Computed values

## WCO4 (space group F-43m), at 1.5 GPa
PBE results
calculated band-gap energy: 0.00 eV

## Ga8Se7S (space group P3m1), -1% biaxial strain in the (0001) plane
PBE+D3(BJ) results
calculated band-gap energy: 1.04 eV

## ScNbN2Br2, sheet
PBE results
calculated band-gap energy: 0.85 eV

## Ta4VN5 (space group P-6m2), ε_biax = +0.8% in the (0001) plane
r2SCAN results
calculated band-gap energy: 0.00 eV

## FeCoB2 (space group Amm2), uniaxial [100] strain of +2%
LDA results
calculated band-gap energy: 0.00 eV

## InGaTe2 (space group P-6m2)
PBEsol+D3(BJ)-ATM results
calculated band-gap energy: 0.00 eV

## K2S (space group Fm-3m)
revPBE results
calculated band-gap energy: 2.58 eV

## In2Ga5AlN8 (space group P3m1), +1.6% (0001) biaxial strain, out-of-plane dimension fixed
PBE+D3(BJ) results
calculated band-gap energy: 0.54 eV

## As2Se3 (space group C2/m), -1% biaxial strain in the (100) plane
PBE+D3(BJ) results
calculated band-gap energy: 0.47 eV
experiment: unstrained As2Se3 (amorphous): optical gap 1.76 eV (298 K, Tauc gap)

## CdZrCSe (space group P3m1)
HSE06@PBE results
calculated band-gap energy: 1.65 eV

## Ti2Ni2GaP (space group R3m)
HSEsol results
calculated band-gap energy: 0.79 eV

## Mg5ZnO6 (space group P2/m), -2.4% uniaxial strain along [001]
PBE results
calculated band-gap energy: 3.53 eV

## β-Y2Si2O7 (space group C2/m), +1.5% biaxial strain in the (100) plane
GLLB-SC results
calculated band-gap energy: 8.85 eV

## Hf2V3N5 (space group R-3m), +1.6% biaxial strain in the (0001) plane
LDA results
calculated band-gap energy: 0.00 eV

## InAlO3 (space group P63/mmc), ε_biax = -1% in the (10-10) plane
LDA results
calculated band-gap energy: 2.52 eV

## NbWS2Se2, sheet, -0.75% biaxial strain in its plane
PBEsol results
calculated band-gap energy: 0.00 eV

## HfTi3O8 (space group Cm), ε_biax = +1% in the (100) plane
PBEsol results
calculated band-gap energy: 1.88 eV

## Li2NbSbO6 (space group R3), constrained to the Li2NbBiO6 lattice
mBJ results
calculated band-gap energy: 4.03 eV

## Pb3Zr2Se7 (space group I4/mmm)
HSE06 results
remark: doubtful: the step to a band edge, which was taken from another method's bands, may not hold here
calculated band-gap energy: 0.50 eV

## RuRhGa2 (space group P4/mmm)
PBE results
calculated band-gap energy: 0.00 eV

## K2AgCl3 (space group P-3m1)
r2SCAN results
calculated band-gap energy: 3.37 eV

## ZnMgFeH6 (space group F-43m)
mBJ results
calculated band-gap energy: 3.14 eV

## gamma titanium aluminide, uniaxial [100] strain of -1%
PBE results
calculated band-gap energy: 0.00 eV
experiment: unstrained TiAl (phase not stated): band gap 0 eV (metallic, no gap)

## CoCu2Al (space group P3m1), at 10 GPa
PBEsol results
calculated band-gap energy: 0.00 eV

## Ga3AlP3As (space group Amm2)
PBE0@PBE results
calculated band-gap energy: 2.71 eV

## Ge2SnSiO8 (space group Pm), +1% biaxial strain in the (001) plane, other dimensions held
HSE06@PBE results
calculated band-gap energy: 3.30 eV

## potassium tetrafluoroaluminate (KAlF4) (space group I-4m2), sheared by +4.5% between the [100] and [001] axes
PW91 results
calculated band-gap energy: 6.50 eV

## Ba2ZnGe2O7 (space group P-421m)
AM05 results
calculated band-gap energy: 3.39 eV

## GeSiO4 (space group Fmmm), at 6 GPa
WC results
calculated band-gap energy: 4.05 eV

## scandium niobate (ScNbO4) (space group P-4m2), constrained to the YNbO4 lattice
PBE results
calculated band-gap energy: 1.88 eV
experiment: unstrained ScNbO4 (monoclinic wolframite-type, P2/c): band gap 4.8 eV (powder, UV-vis diffuse reflectance)

## Cs4PbI6 (space group R-3c)
HSE06@PBE results
calculated band-gap energy: 4.21 eV
experiment: optical gap 3.38 eV (optical absorption)

## Mo2S3Se, free-standing 2D crystal, -1.2% equibiaxial in-plane strain
HSE06@PBE results
calculated band-gap energy: 2.21 eV